DFT results

Task: estimate the PET-OMAD-S (machine-learned potential) result for Zn5SSe3Te (Imm2, #44) (+1.6% (001) biaxial strain, out-of-plane dimension fixed).
Answer: strain energy Es 4.721 meV/atom and direction-averaged in-plane stress σip (positive for tension) 1.998 GPa

When CeIr5 (P6/mmm) is measured, the volume is 17.43 Å³/atom (diffraction).
Task: estimate the r²SCAN result for CeIr5 (P6/mmm, #191).
Answer: atomic volume 17.3 Å³/atom

When La2MoO6 (I-42m) is measured, the band gap is 3.65 eV (powder, absorption edge from reflection spectrum).
Task: estimate the HSE result for La2MoO6 (R-3, #148).
Answer: theoretical direct gap Eg,dir 3.719 eV

Q: What does PBE+D3(BJ) give for Cs2Zn3N2S (P6/mmm, #191) (remark: doubtful: it includes the strain energy of another functional's geometry)?
A: The E_form is -0.10 eV atom⁻¹.

Task: estimate the SevenNet-l3i5 (machine-learned potential) result for CuScGaO4 (R3m, #160).
Answer: G_VRH 44.12 GPa, Hill-averaged Young's modulus 121.5 GPa, c11 237.9 GPa, c12 137.1 GPa, c13 132.8 GPa and c33 205.7 GPa

Q: What does GGA-PBEsol give for Ga4Al2P5Sb (Pm, #6)?
A: The K0 is 77 GPa.

As measured, SnO2 (P42/mnm) has a C44 of 103.1 GPa (cassiterite (rutile structure), 298 K) and a Poisson's ratio of 0.29 (298 K).
Task: estimate the GGA-PBEsol result for cassiterite (SnO2).
Answer: c44 90.94 GPa and VRH Poisson's ratio 0.300

Task: estimate the GGA-PBE result for Zr2HfSiO8 (I-4m2, #119).
Answer: atomic volume 12.4 Å³/atom